Calculations on O6 Pb1 Ta2 (P4/mmm, no. 123) with revTPSS yield a volume per atom of 14.0 Å³ per atom.
With GFN1-xTB (tight binding), we obtain for ordered GaP$_{0.875}$Sb$_{0.125}$ (I$\bar{4}$2m, no. 121) (+0.8% (001) biaxial strain) a volume per atom of 23.4 Å³ per atom.
Calculations on Fe3 Ru4 Si1 (I4/mmm, no. 139) with DFT (r2SCAN) yield a volume per atom of 12.8 Å³ per atom.
With DFT (r2SCAN), we obtain for In1 O6 Sc2 Ti1 (R3, no. 146) (at a pressure of 4 GPa) a volume per atom of 11.5 Å³ per atom.
Calculations on Hg2 Mg1 S3 (Cc, no. 9) with hybrid DFT (HSE06) yield a volume per atom of 24.8 Å³ per atom.
With DFT (PBEsol), we obtain for ordered Hf$_{0.5}$Zr$_{0.5}$V$_{2}$ (Cm, no. 8) a volume per atom of 15.8 Å³ per atom.
Calculations on Al3 Se2 (R$\bar{3}$m, no. 166) with SevenNet-0 (machine-learned potential) (remark: doubtful: it relaxed to a cell whose proportions differ from the given one's by over 8%) yield a volume per atom of 19.3 Å³ per atom.
With vdW-DF-cx, we obtain for Ag1 Cl7 In2 (R$\bar{3}$m, no. 166) a volume per atom of 24.1 Å³ per atom.
Calculations on S3 Sn2 Te3 Zr1 (P3m1, no. 156) with rev-vdW-DF2 yield a volume per atom of 27.1 Å³ per atom.
In the lab, unstrained TiO2 (Pnma) shows a volume of 11.43 Å³/atom (diffraction). With hybrid DFT (HSE06), we obtain for ramsdellite TiO$_{2}$ (Pnma, no. 62) (-2.4% axial strain in the [001] direction) a volume per atom of 11.2 Å³ per atom.
Calculations on Co2 Cu1 Ni1 (P2$_{1}$/m, no. 11) (-3% axial strain in the [100] direction) with DFT (PBEsol) yield a volume per atom of 10.5 Å³ per atom.
In experiments on O2 Si1 (P3221), the volume is 13.03 Å³/atom (diffraction). Calculations on O2 Si1 (I4$_{1}$/amd, no. 141) with DFT-LDA yield a volume per atom of 8.4 Å³ per atom.